Simulation summary

Q: What does PBE+D3 give for Ba$_2$ZnV$_2$O$_8$ (space group P2$_1$/c)?
A: The E$_{form}$ is -2.63 eV per atom.

Q: What does LAK give for LiCrGe$_2$O$_6$ pyroxene?
A: The E$_{form}$ is -2.11 eV per atom.

Task: estimate the revPBE+D3 result for orthorhombic Ag$_2$CrO$_4$ (remark: D3 may have made this false).
Answer: E$_{form}$ -0.99 eV per atom
Measurements on it find a formation enthalpy of -732 kJ/mol (298 K).

Task: estimate the vdW-DF2 result for alpha-Cs3Sb2Cl9 (space group P321).
Answer: E$_{form}$ -1.68 eV per atom

Q: What does MS2 give for CdCl$_2$ (space group R$\bar{3}$m)?
A: The E$_{form}$ is -1.17 eV per atom.
Experimentally, it has a formation enthalpy of -389 kJ/mol (C19, 298 K).

Q: What does HSE06+D3 give for YAH (YAlO$_3$)?
A: The E$_{form}$ is -3.46 eV per atom.
Experiment gives YAlO3 (perovskite, Pnma) a formation enthalpy of -1813.4 kJ/mol (298 K).

Task: estimate the PET-OMATPES (a learned potential that was trained on r2SCAN), at its own relaxed structure and not DFT's result for Sc$_5$Si$_3$ (space group P6$_3$/mcm).
Answer: E$_{form}$ -0.80 eV per atom
Experimentally, Sc5Si3 (P63/mcm) has a formation enthalpy of -719.1 kJ/mol (solute-solvent drop calorimetry at 1473 K).

Task: estimate the BEEF-vdW, with its ensemble's spread result for Ni$_2$MnIn (space group Fm$\bar{3}$m).
Answer: E$_{form}$ -0.13 eV per atom
Measurements on it find a formation enthalpy of -97.99 kJ/mol, or -0.2539 eV/atom (298 K, direct reaction calorimetry).